First-principles data

AlGa₃Sr₃ (Imm2) / r2SCAN+rVV10 / volume 29 Å³ per atom
Zr2Co12P7 (P-6) / r²SCAN / volume 11 Å³ per atom
CdAg₂SiS₄ (Pc) / r²SCAN / volume 22 Å³ per atom
ordered Ga₀.₅Al₀.₅Sb (P-4m2) / r2SCAN+rVV10 / volume 29 Å³ per atom
MnP-type palladium monogermanide (Pnma) / GGA-PBEsol / volume 16 Å³ per atom [observed: volume 15.75 Å³/atom (diffraction)]
SnNi₂Tm₂ (P4/mbm) / r²SCAN / volume 19 Å³ per atom
Th3Co2Sn7 (Cmmm) / r²SCAN / volume 24 Å³ per atom
CuAs (P6₃/mmc) / r²SCAN / volume 16 Å³ per atom
Al₅Ru₆As (Immm) / r²SCAN / volume 13 Å³ per atom
wurtz-stannite SnMnAg₂S₄ / r²SCAN / volume 24 Å³ per atom
chalcopyrite CuBSe₂ / r²SCAN / volume 17 Å³ per atom
HgTm₄S₂ (Cmcm) / r²SCAN / volume 23 Å³ per atom
Be₃CdTe₄ (P-43m) / r²SCAN / volume 26 Å³ per atom
palladium triphosphide (PdP₃) (Im-3) / r²SCAN / volume 17 Å³ per atom
potassium ozonide (KO₃) (I4/mcm) / r2SCAN+U / volume 16 Å³ per atom [observed: volume 16.35 Å³/atom (diffraction)]
BaMg2S3 (C2/m) / HSE06 / volume 22 Å³ per atom
β-sodium aluminate / r2SCAN+rVV10 / volume 12 Å³ per atom
Nb8Re (I4/mmm) / r²SCAN / volume 18 Å³ per atom
PtLaBr (P2₁3) / r²SCAN / volume 30 Å³ per atom
In₂Mg₄N (I4₁/amd) / r2SCAN+rVV10 / volume 18 Å³ per atom
Li2NiGa (F-43m) / r²SCAN / volume 12 Å³ per atom
SnZr₃O₈ (P-43m) / r2SCAN+rVV10 / volume 11 Å³ per atom
MoO₅P (P4/n) / r2SCAN+U+rVV10 / volume 11 Å³ per atom [observed: MoO5P (Cc): volume 12.23 Å³/atom (300 K, diffraction)]
V₂As₂₄O₄₁ (P222) / r²SCAN / volume 13 Å³ per atom
Pr2Rh2Cu (C2/c) / r²SCAN / volume 21 Å³ per atom
Al₅Cu₂Hf (I4/mmm) / r²SCAN / volume 15 Å³ per atom
Pd₅RbSb₃ (Cmcm) / r²SCAN / volume 22 Å³ per atom
wurtzite LiBr (P63mc) / r2SCAN+rVV10 / volume 24 Å³ per atom [observed: LiBr (Fm-3m): volume 20.81 Å³/atom (diffraction)]
Al₂Mn₃Ge (C2/m), no spin / r²SCAN / volume 12 Å³ per atom
AlHg₂CuS₄ (I-42m) / r2SCAN+rVV10 / volume 22 Å³ per atom
Sn₂Rb₂O₃ (R-3m) / r2SCAN+rVV10 / volume 23 Å³ per atom [observed: volume 23.07 Å³/atom (diffraction)]
cobalt phosphoselenide (CoPSe) (Pbca) / r2SCAN+rVV10 / volume 15 Å³ per atom